Simulation summary

| Formula | Symmetry | Case | Method | Remark | Result | experimental value |
|---|---|---|---|---|---|---|
| Fe3CuN | Pm-3m | - | PBEsol+DMFT | - | largest lasting moment of a d shell in the paramagnet 1.743 μB; largest instantaneous moment of a d shell 2.343 μB; mass enhancement of the quasiparticles 4.440 | - |
| L12 CrPt3 | Pm-3m | - | rev-vdW-DF2 | - | bulk modulus 248 GPa | - |
| α-TeO2 | P41212 | - | hybrid DFT (HSE06) | - | calculated band gap 4.15 eV | optical gap = 3.75 eV (α) |
| B3P2As | P3m1 | - | DFT (LDA) | - | mean electron mass 0.31 m_e | - |
| VWB4 | Pmma | - | rVV10+SOC | - | calculated band gap 0.00 eV | - |
| NiAs-type scandium monotelluride | - | -1.5% biaxial strain parallel to (10-10) | DFT (LDA) | - | reflectance at 589 nm 31.97 %; refractive index at 589 nm 2.199; extinction coefficient at 589 nm 1.642; refractive index at 193 nm 1.717; extinction coefficient at 193 nm 2.378 | - |
| As4Sc5Te | Immm | - | PET-OMat-S (machine-learned potential) | without LO-TO splitting | top optical phonon 274 cm-1 | - |
| VTe2 | P63mc | at 1 GPa | rev-vdW-DF2 | - | density of states within about 0.2 eV of the Fermi level 0.691 states/eV per atom; spin polarisation near the Fermi level -0.93 %; orbital moment of the most magnetic element -0.012 μB | - |
| Bi2ClLaO4 | P4/mmm | +1% biaxial strain parallel to (001) | HISS | - | mean electron mass 0.31 m_e | - |
| AlIrO4 | I4_1md | - | hybrid DFT (HSE06) | - | calculated band gap 0.00 eV | - |
| CoNi2Sn | P4/mmm | - | PET-OMat-S (machine-learned potential) | - | elastic constant C44 93.58 GPa; Poisson's ratio (Hill average) 0.296; longitudinal speed of sound in a polycrystal 5.219 km/s; transverse speed of sound in a polycrystal 2.809 km/s; elastic Debye temperature 398.3 K | - |
| NSnTi2 | P6_3/mmc | - | AM05 | - | volume 14.1 Å³/atom | - |
| Na2AgAuTe2 | P-6m2 | - | hybrid DFT (HSE06) | - | density of states within about 0.2 eV of the Fermi level 0.021 states/eV per atom; shear modulus (Hill average) 11.29 GPa; Young's modulus (Hill average) 30.20 GPa; elastic constant C11 88.83 GPa; elastic constant C12 59.12 GPa; elastic constant C13 10.89 GPa | - |
| Fe5Sn | P-3m1 | -4.5% biaxial strain parallel to (0001) | DFT (PBEsol) | - | volume 11.8 Å³/atom | - |
| Ag2GeS3 | Cmc2_1 | +2.4% biaxial (100) strain at constant perpendicular cell length | DFT (PBEsol) | doubtful: the gap is so narrow that the bands may be inverted | hole mass (harmonic mean over directions) 0.870 m_e | - |
| LuOPV | Pmma | at the lattice parameters of LuVAsO | DFT (PBEsol) | - | bulk modulus 85 GPa | - |
| Cu3AsSe4 | P-43m | -2% uniaxial strain along [001] | hybrid DFT (HSE06) | - | density of states within about 0.2 eV of the Fermi level 0.162 states/eV per atom | - |
| BC5Cl2MnO5 | Fdd2 | under 1 GPa pressure | HSE06+D3 | - | calculated smallest direct gap 5.051 eV | - |
| As2NbSi2Zr | P4mm | - | MS-PBEl | - | density of states within about 0.2 eV of the Fermi level 0.242 states/eV per atom | - |
| bcc nickel | - | - | DFT (PBEsol) | - | lattice constant a 2.755 Å; density 9.322 g/cm³; mean distance to the nearest neighbour 2.386 Å | Ni (Im-3m): a = 2.82 Å (film, 3.5 nm, grazing-angle XRD); Ni (α): density = 8.9 g/cm³ (293 K) |
| Co2Al5 | P63/mmc | +0.8% biaxial strain in the (11-20) plane | DFT (PBEsol) | - | density of states within about 0.4 eV of the Fermi level 0.287 states/eV per atom; energy relative to the unstrained cell 1.442 meV/atom; mean in-plane stress, positive in tension 2.134 GPa | - |
| NbSe5Ta | Pm | - | DFT (r2SCAN) | - | volume 28.4 Å³/atom | - |
| BBaBiS4 | C2/m | - | DFT (PBEsol) | - | hole mass (harmonic mean over directions) 0.681 m_e | - |
| C10H6N2Se2 | P-1 | - | r2SCAN+D3(BJ) | - | shear modulus (Hill average) 4.50 GPa; Young's modulus (Hill average) 12.01 GPa; Poisson's ratio (Hill average) 0.334 | - |
| Ga6NiSr | P4/mmm | - | DFT (r2SCAN) | - | elastic constant C33 141.4 GPa; elastic constant C44 34.74 GPa; Poisson's ratio (Hill average) 0.281; longitudinal speed of sound in a polycrystal 4.460 km/s; transverse speed of sound in a polycrystal 2.460 km/s; elastic Debye temperature 309.9 K | - |
| BaMg6Ag2Au2 | Amm2 | - | TM | doubtful: it includes the strain energy of another functional's geometry | energy of formation -0.27 eV/atom | - |
| Pd5AuSb3 | P63/mcm | at 2.5 GPa | hybrid DFT (HSE06) | - | calculated band gap 0.00 eV | - |
| C3H7NO2Se | P2_12_12_1 | at the lattice parameters of C3H7NO2S | HSE12s | - | mean electron mass 1.73 m_e | - |
| potassium hexafluorouranate(IV) | P-62m | - | mBEEF | - | largest spin moment on one atom 1.970 μB | - |
| Mn4OsGe | Cmmm | - | DFT (r2SCAN) | - | net moment 1.81 μB/atom | - |
| MoNbSe2Te2 | P3m1 | - | r2SCAN+rVV10 | - | density 7.027 g/cm³; mean distance to the nearest neighbour 2.638 Å; lattice constant a 3.514 Å; lattice constant c 13.30 Å; mean distance from the Mo site to its 6 nearest neighbours 2.653 Å | - |
| C15 Mo2Zr | Fd-3m | - | EAM (force field) | - | volume 18.1 Å³/atom | volume = 18.15 Å³/atom (diffraction) |